## HfIrCoAl (F-43m), (110) surface, 6.5 Å film
HISS results
remark: doubtful: it includes the strain energy of another functional's geometry
surface energy per unit area: 2.4 J m⁻²

## AuSn5P4 (I4/mmm), (100) surface, 7.8 Å film
HSEsol results
remark: doubtful: it includes the strain energy of another functional's geometry
surface energy per unit area: 0.6 J m⁻²

## PtRh3Sr2 (R-3m, rhombohedral), neutral antisite rhodium on the platinum sublattice (Rh(Pt)), pure-element reservoirs, 24-atom supercell
vdW-DF-cx results
remark: doubtful: it includes the strain energy of another functional's geometry
formation energy: 1.2 eV

## Ti2CuAl (P21/m), (001) surface, 22.5 Å film
GGA-PBEsol results
surface energy per unit area: 2.5 J m⁻²

## In3Al2NP4 (Cm), (010) surface, 7.8 Å film
HSE results
surface energy per unit area: 0.8 J m⁻²

## OsLiCl6 (C2/m, monoclinic), neutral hydrogen interstitial (H(i)), pure-element reservoirs, 32-atom supercell
LDA results
remark: doubtful: it includes the strain energy of another functional's geometry
formation energy: -0.9 eV

## Ta2ZrHfSi2 (I4mm, tetragonal), (1 0 0) surface plane, 9.5-Å-thick slab
GGA-PBEsol results
surface energy per unit area: 2.7 J m⁻²

## Sr4MoWO8 (Cmmm)
r²SCAN results
volume: 14 Å³/atom

## InPt2Np2 (P4/mbm, tetragonal), (1 0 0) surface plane, 7.6-Å-thick slab
GGA-PBEsol results
remark: not the ground state
work function: 3.3 eV

## TiCr2NiO6 (R3, rhombohedral), zirconium substitutional on titanium (Zr(Ti)), substituted fraction x = 1/4
r2SCAN+rVV10 results
M_tot per cell: 16 μ_B
maximum spin magnetic moment on a single atom: 2.574 μ_B

## Ni3Pd4Co7 (P3m1, trigonal), zinc substitutional on cobalt (Zn(Co)) (site 1 of 7), with 3.57% zinc
GGA-PBEsol results
density of states within about 0.4 eV of the Fermi energy: 1.178 states/eV per atom
spin polarization around the Fermi energy: -58.71 %
M_tot per cell: 57.8 μ_B
maximum spin magnetic moment on a single atom: 1.844 μ_B

## Rb3CsTeSSe4 (Cm, monoclinic)
HSE results
mass density: 3.885 g/cm^3
average nearest-neighbour interatomic distance: 2.822 Å
unit-cell edge length a: 11.27 Å
unit cell dimension b: 8.016 Å
cell parameter along the c axis: 8.195 Å
angle between the a and c axes of the conventional cell: 92.38 deg

## NpN (Fm-3m, cubic), (0 0 1) surface plane, 4.8-Å-thick slab
PBEsol+SOC results
calculated E_gap: 0.0 eV
expt.: bulk NpN (NaCl type, Fm-3m): band gap 0 eV (metallic, no gap)

## MoW5V6 (Immm, orthorhombic), (0 0 1) surface plane, 19.3-Å-thick slab
PET-MAD-S 1.6 (machine-learned potential) results
surface energy per unit area: 3.3 J m⁻²

## Ga2Cu3Pd4, (10-10)-oriented slab, film thickness ~7 Å, plane indexed on the ordered lattice, Zn replacing the outermost Cu atoms
r²SCAN results
work function: 4.6 eV

## Mg4ZnIn5 (P-1), (100) surface, 10.1 Å film
rev-vdW-DF2 results
work function: 3.9 eV

## Sr2MgCu3As4 (P-4m2)
r2SCAN-L results
density of states within about 0.4 eV of the Fermi energy: 0.168 states/eV per atom

## HgTeSe2 (C2/m), neutral Hg-on-Te antisite, 36-atom cell, from the pure elements
HSE06+D3(BJ) results
remark: doubtful: it includes the strain energy of another functional's geometry
formation energy: -0.1 eV

## PtCa2O4 (Pbam, orthorhombic)
r2SCAN0 results
calculated largest energy gap near the Fermi level: 3.935 eV
calculated occupied-unoccupied gap: 3.935 eV

## Sb2SeTe2 (Pnma, orthorhombic), bromine substitutional on selenium (Br(Se)), substituted fraction x = 1/8
HSE results
calculated largest energy gap near the Fermi level: 0.403 eV
calculated occupied-unoccupied gap: 0.000 eV
expt.: undoped Sb2SeTe2 (R-3m): band gap 0.34 eV (296 K, optical transmission)

## Co2B (I4/mcm, tetragonal)
HSE results
density of states within about 0.4 eV of the Fermi energy: 0.236 states/eV per atom
spin polarization around the Fermi energy: -23.74 %
maximum spin magnetic moment on a single atom: 1.673 μ_B
expt.: ordered moment 0.8 μB (tetragonal CuAl2-type, for Co)

## ThSrBr6 (Pmma, orthorhombic)
r2SCAN+D3(BJ) results
CBM effective mass: 5.57 m_e

## ScBa2N4 (I4/mmm, tetragonal)
r²SCAN results
calculated E_gap: 0.0 eV

## TcSrO3 (C2/m, monoclinic)
r²SCAN results
unit-cell edge length a: 12.62 Å
unit cell dimension b: 5.784 Å
cell parameter along the c axis: 4.251 Å
mass density: 5.162 g/cm^3
average nearest-neighbour interatomic distance: 2.012 Å
angle between the a and c axes of the conventional cell: 104.4 deg

## TlFe2S2 (I4/mmm, tetragonal)
BEEF-vdW results
density of states within about 0.2 eV of the Fermi energy: 0.307 states/eV per atom

## Ni2SnAs (Pmmn), Cd substituting for Sn, 1 in 8
rVV10 results
density of states within about 0.4 eV of the Fermi energy: 0.533 states/eV per atom

## Ti6CSb (R-3, rhombohedral), arsenic substitutional on antimony (As(Sb)), substituted fraction x = 1/4
r²SCAN results
ΔE_sub: -0.3 eV

## 2H-MoTe2 (P63/mmc), Se substituting for Te, 25% Se
HSE results
calculated largest energy gap near the Fermi level: 0.991 eV
calculated occupied-unoccupied gap: 0.991 eV
expt.: undoped MoTe2 (2H, P63/mmc): band gap 1.0 eV

## BaSb2Al2O7 (R32, rhombohedral)
LDA results
remark: doubtful: it includes the strain energy of another functional's geometry
ΔH_f: -2.7 eV/atom

## MnCaF6 (P312, trigonal), neutral argon interstitial (Ar(i)), 24-atom supercell
r²SCAN results
calculated largest energy gap near the Fermi level: 3.357 eV
calculated occupied-unoccupied gap: 3.357 eV

## Ni3W4 (P1, triclinic), titanium substitutional on tungsten (Ti(W)) (site 2 of 4), substituted fraction x = 1/16
GGA-PBEsol results
ΔE_sub: -0.7 eV

## BiSnCuTe3 (P21/m, monoclinic), (0 1 0) surface plane, 8.5-Å-thick slab
vdW-DF2 results
VBM depth below vacuum: 4.8 eV